First-principles data

- BaTe2O6 [Cmcm]: DFT-HSE06 calculated Eg^dir 4.03 eV, calculated energy gap including spin-orbit interaction 3.39 eV
- stannite CZGSe [I-42m, No. 121]: r²SCAN+rVV10 calculated Eg^dir 0.11 eV [measured: Cu2ZnGeSe4 (I-4): band gap 1.38 eV (powder, diffuse reflectance)]
- tetragonal NaTaO3 [P4/mbm]: DFT-HSE06 calculated Eg^dir 4.27 eV [measured: NaTaO3 (perovskite, Pnma): band gap 4.0 eV (powder, solid-state synthesis at 850 °C)]
- Na2BaHgSb2 [Pmc2_1, No. 26]: DFT-HSE06 calculated Eg^dir 0.10 eV, calculated energy gap including spin-orbit interaction 0.00 eV
- Sb12SiO20 [I23, No. 197]: DFT-HSE06 calculated Eg^dir 3.73 eV
- SbO(PO4) [C2/c, No. 15]: DFT-HSE06 calculated Eg^dir 4.86 eV, calculated energy gap including spin-orbit interaction 4.87 eV, theoretical density 4.41 g cm⁻³, ΔE vs. competing phases -101 meV/atom
- dry ice (carbon dioxide): DFT-HSE06 calculated Eg^dir 8.73 eV
- MgTeO4 [P2/c]: DFT-HSE06 calculated Eg^dir 3.91 eV, calculated energy gap including spin-orbit interaction 3.80 eV, theoretical density 5.44 g cm⁻³, ΔE vs. competing phases -50 meV/atom
- Ca5Sb2Te2 [C2/m]: DFT-HSE06 calculated Eg^dir 1.06 eV, calculated energy gap including spin-orbit interaction 0.97 eV
- Cu2CdGeTe3S [Cm]: DFT-HSE06 calculated Eg^dir 0.84 eV, theoretical density 5.70 g cm⁻³, ΔE vs. competing phases 24 meV/atom
- Ho2MgTe4 [Fd-3m, No. 227]: DFT-HSE06 (remark: 4f levels left out) calculated Eg^dir 1.29 eV, calculated energy gap including spin-orbit interaction 0.99 eV
- AgHgS [C2/m, No. 12]: DFT-HSE06 calculated Eg^dir 2.31 eV, calculated energy gap including spin-orbit interaction 2.21 eV, theoretical density 7.25 g cm⁻³, ΔE vs. competing phases -1 meV/atom
- molybdenum sulfide selenide [P-3m1, No. 164]: DFT-HSE06 calculated Eg^dir 1.99 eV, calculated energy gap including spin-orbit interaction 1.30 eV [measured: MoSeS (Janus 1H monolayer, P3m1): optical gap 1.75 eV (monolayer, 77 K, photoluminescence)]
- Mg3SeS2 [Cc, No. 9]: DFT-HSE06 calculated Eg^dir 4.14 eV, calculated energy gap including spin-orbit interaction 4.08 eV
- KSbTe2 [R-3m, No. 166]: r²SCANh calculated Eg^dir 1.77 eV, calculated energy gap including spin-orbit interaction 1.15 eV, theoretical density 4.84 g cm⁻³, ΔE vs. competing phases 10 meV/atom
- In2SnS [I-42d]: HSEsol calculated Eg^dir 0.33 eV, theoretical density 5.28 g cm⁻³, ΔE vs. competing phases 89 meV/atom